Within DFT-r2SCAN, orthorhombic La3SbO7 (space group #63) is found to have an optical dielectric constant calculated with r2SCAN of 4.18.
Within DFT-HSE06, rhombohedral AcZn3N3 (space group #167) is found to have a mean atomic volume of 17 A^3/atom.
Within DFT-r2SCAN, trigonal CaThBe2Si2 (space group #164) is found to have a ρ_calc of 5.02 g/cm3, a formation energy ΔEcp relative to the most competing phases of 22 meV per atom, a cohesive energy of the solid of 4.69 eV/atom and a density of states at the Fermi level of 0.25 per eV per atom.
Within DFT-r2SCAN, hexagonal Th3CoBe2Al3 (space group #189) is found to have a calculated band gap Eg of 0.0 eV.
orthorhombic Cs2Se3 (space group #36) was studied in DFT-r2SCAN, where its mean atomic volume equals 39 A^3/atom. In experiments on it, the volume is 37.86 Å³/atom (diffraction).
Within DFT (LDA), trigonal Zr2BI2 (space group #164) is found to have a net spin moment of 0.0 Bohr magnetons per atom.
Within DFT-r2SCAN, Sr2NdTaO6 (space group P21/c) is found to have a ρ_calc of 6.70 g/cm3 and a formation energy ΔEcp relative to the most competing phases of -7 meV per atom.
rock-salt ZnO (space group Fm-3m) was studied in DFT-HSE06 (remark: or more), where its minimum vertical separation between the two lowest conduction bands near the CBM (HSE06) equals 3.00 eV and its HSE06 minimum same-k energy spacing from the lowest conduction band to the next near the conduction band minimum (up to 5 eV) equals 5.00 eV.
Within r2SCAN, of the electrons alone, at long wavelengths, tetragonal Sr2ScTaO6 (space group #87) is found to have a RI of 2.073 and an optical birefringence of 0.020.
Within r2SCAN+rVV10, tetragonal potassium monouranate (space group #139) is found to have a net spin moment of 0.0 Bohr magnetons per atom.
Within DFT-HSE06, tetragonal lead hafnium oxide (space group #99) is found to have a mean atomic volume of 14 A^3/atom. Experiment gives PbHfO3 (Pbam) a volume of 13.97 Å³/atom (diffraction).
Within DFT-r2SCAN, Ti9In3H2 (space group R-3m) is found to have a calculated band gap Eg of 0.0 eV.
C15 TiFe2 (space group #227) was studied in DFT-r2SCAN, where its mean atomic volume equals 13 A^3/atom. In the lab, TiFe2 (P63/mmc) shows a volume of 13.00 Å³/atom (diffraction).
orthorhombic formonitrile (space group #44) was studied in BSE on r2SCAN, where its X-ray linear dichroism (XLD) at the nitrogen K edge equals 15.857 Mb and its redshift of the first nitrogen K-edge peak from the conduction band onset by the Bethe-Salpeter equation equals 6.2 eV.
Within DFT-r2SCAN, monoclinic La2YNb3O12 (space group #15) is found to have a ΔEf of -3.4 eV/atom.
Within DFT-HSE06, monoclinic gallium antimonate (space group #14) is found to have a mean atomic volume of 11 A^3/atom.
Within DFT-PBEsol, orthorhombic Pd3Pt2ZnSe (space group #25) is found to have a ρ_calc of 13.14 g/cm3 and a density of states at the Fermi level of 0.20 per eV per atom.
hexagonal K2Mo3As3 (space group #187) was studied in r2SCAN+rVV10, from the Fermi surface, where its ⟨ωp⟩ equals 1.64 eV.
Within r2SCAN, of the electrons alone, at long wavelengths, monoclinic Sr3As10P4 (space group #14) is found to have an optical birefringence of 0.265 and a RI of 3.088.
Within DFT (LDA), cubic LiPt2 (space group #227) is found to have an attenuation length at a wavelength of 30.4 nm from time-dependent DFT of 12.2 nm, an attenuation length at a wavelength of 58.4 nm from time-dependent DFT of 8.1 nm, a TDDFT reflectance at 30.4 nm of 1.72 % and a TDDFT reflectance at 58.4 nm of 9.0 %.
Within a calculation of effective masses (r2SCAN on HSE06's structure, without spin-orbit coupling), YInSb2O8 (space group P2/c) is found to have a hole effective mass in the lightest direction of 4.14 m₀, an effective hole mass mh* along the direction of largest mass of 6.76 m₀, a VB1–VB2 splitting at the VBM of 0.04 eV, a closest approach in energy of the next band to the lowest conduction band in the vicinity of the CBM of 1.80 eV, a smallest separation ΔE_min to the next band for near-edge hole states of 0.00 eV and a magnitude of the exchange splitting of the conduction band edge of 0.00 eV.
Within DFT-PBEsol, ThHg3 (space group P63/mmc) is found to have a temperature coefficient of the phonon-limited resistivity at 300 K of 0.34 % per K.
orthorhombic RbKO (space group #62) was studied in DFT-r2SCAN, where its dn_avg/dP equals 3.54 10⁻³ per GPa, its maximum stress-optic coefficient equals 2.94 per TPa, its maximum M2 (longitudinal acoustic mode) equals 0.44 10⁻¹⁵ s³/kg and its Brillouin figure (n⁷p²/ρv)_max equals 12.8 10⁻⁹ m² s/kg.
monoclinic BaBeSiO4 (space group #8) was studied in DFT-r2SCAN, where its net spin moment equals 0.0 Bohr magnetons per atom.